Calculated properties

| Formula | Space group | expt. | Functional | E_f [eV atom⁻¹] |
|---|---|---|---|---|
| Rb2PuHCl6 | P-1 | - | r²SCAN+U | -1.96 |
| C2H6Br3InSe | Pnma, No. 62 | - | r²SCAN+rVV10 | -0.41 |
| cubic Cu3B7O13Cl boracite | - | - | r²SCAN+U | -2.19 |
| CuPtS2 | Pmna, No. 53 | - | DFT-r2SCAN | -0.39 |
| SrY2Se4 | Cmcm, No. 63 | - | r²SCAN+rVV10 | -2.27 |
| AgAu2Zn | Cmmm | - | DFT-r2SCAN | -0.13 |
| Ti6MnP2 | P-62m, No. 189 | - | DFT-r2SCAN | -0.75 |
| Ce2Pd4In5 | P21/m, No. 11 | - | DFT-r2SCAN | -0.72 |
| SrPdZn2Ga | Imm2 | - | DFT-r2SCAN | -0.48 |
| CeSe2Br2 | P-1, No. 2 | - | r²SCAN+rVV10 | -1.49 |
| Rb3Ag2CdCl9 | P-3m1 | - | r²SCAN+rVV10 | -1.49 |
| Ti5In4 | I4/mmm | - | DFT-r2SCAN | -0.17 |
| Y2IrAgAl4 | Amm2, No. 38 | - | DFT-r2SCAN | -0.68 |
| SrCaLa2Se4 | P2/m, No. 10 | - | r²SCAN+rVV10 | -2.26 |
| CoPtSe4 | C2/m, No. 12 | - | r²SCAN+rVV10 | -0.38 |
| Hf2Ir5Pt | Pbam, No. 55 | - | DFT-r2SCAN | -0.90 |
| FeSn2F6 | P-1 | - | r²SCAN+U+rVV10 | -2.38 |
| MgFeRh4Al2 | P4/mmm, No. 123 | - | DFT-r2SCAN | -0.83 |
| C4H8Br2N4 | P21/c, No. 14 | - | r²SCAN+rVV10 | -0.07 |
| Li4MgRh2Ge | P-4m2 | - | DFT-r2SCAN | -0.38 |
| Bi4V2O11 | P1, No. 1 | - | DFT-r2SCAN | -1.89 |
| Y4NiPt3 | Pm, No. 6 | - | DFT-r2SCAN | -1.11 |
| Sc2Co | C2/m | Sc2Co (I4/mcm): formation enthalpy -80.2 kJ/mol, or -0.277 eV per atom (give or take 0.02, by direct synthesis calorimetry) | DFT-r2SCAN | -0.15 |
| Pa3TeI7 | P3m1, No. 156 | - | r²SCAN+rVV10 | -1.04 |